How well do first-principles methods describe C8H8AgN3O3 (P-1)?

Volume. Calculations give 9.64 Å³/atom with r2SCAN+rVV10. Measurements give 10.18 Å³/atom (293 K, diffraction).